Calculated properties

Crystal & Space group & Case & Functional & Remark & Result & lab value \\
\hline
ordered MgSn$_{0.5}$Si$_{0.5}$N$_2$ & I-4, no. 82 & - & GGA-PBEsol & - & Debye temperature Θ$_D$ from the average sound velocity 610.2 K & - \\
Ta5NbC6 & P-6 & at 6 GPa & DFT-LDA & - & calculated E$_{gap}$ 0.00 eV & - \\
cubic CuCr$_2$O$_4$ & - & - & GGA-PBEsol & - & heat of formation -1.67 eV atom⁻¹ & CuCr2O4 (tetragonal, I41/amd): formation enthalpy = -1293.3 kJ/mol (298 K) \\
Ni6InAs & P4/mmm & - & GGA-PBE & - & volume per atom 12.3 Å^3/atom & - \\
PbHgSSe & R3m, no. 160 & under 3 GPa pressure & rev-vdW-DF2 & - & volume per atom 29.9 Å^3/atom & - \\
Rb & Im-3m & +3% uniaxial strain along [001], other dimensions held & GGA-PBEsol & - & DOS near E$_F$ (about ±0.2 eV) 0.894 states/eV per atom; ⟨v$_F$⟩ 7.326 10⁵ m/s; elastic strain energy -0.367 meV atom⁻¹; stress along the uniaxial loading direction (positive for tension) 0.068 GPa & - \\
face-centered cubic Pt & - & - & PW91 & - & volume per atom 15.7 Å^3/atom & volume = 15.08 Å³/atom (diffraction) \\
AlBNAs & Cm, no. 8 & - & optB88-vdW & - & volume per atom 14.1 Å^3/atom & - \\
zinc-blende InP & F-43m & +1% uniaxial strain along [111] & PBE+D3(BJ) & - & minimum optical phonon frequency ω$_{min}$ at the Γ point (imaginary modes negative) 295.8 cm-1 & - \\
In$_3$PSb$_2$ & I4/mmm, no. 139 & under 1 GPa pressure & r2SCAN meta-GGA & - & DOS near E$_F$ (about ±0.2 eV) 0.538 states/eV per atom & - \\
ScGaO$_3$ & P6$_3$/mmc, no. 194 & - & GGA-PBE & - & calculated E$_{gap}$ 2.54 eV & - \\
ZrNb$_5$ & P2/m, no. 10 & -0.75% [010] uniaxial strain & MACE-MPA-0 (machine-learned potential) & - & volume per atom 19.0 Å^3/atom & - \\
cubic CsPbCl3 & Pm-3m & -0.8% biaxial strain in the (001) plane & DFT-LDA & - & calculated minimum direct energy gap 1.841 eV & - \\
Fe & Fm-3m, no. 225 & - & GGA-PBEsol & doubtful & B$_0$ 319 GPa & Fe (cubic): bulk modulus = 173.1 GPa \\
rhombohedral BaTiO$_3$ & - & -2% (0001) biaxial strain & HSE06 hybrid DFT & - & calculated minimum direct energy gap 4.227 eV & unstrained BaTiO3 (tetragonal, P4mm): smallest direct gap = 3.05 eV (single crystal, 298 K, from k^2 extrapolation, optical absorption edge) \\
SnCrO$_5$ & Pm, no. 6 & in the SnMoO$_5$ lattice & RPBE & doubtful: so small a gap may close between the k-points & calculated E$_{gap}$ 0.04 eV & - \\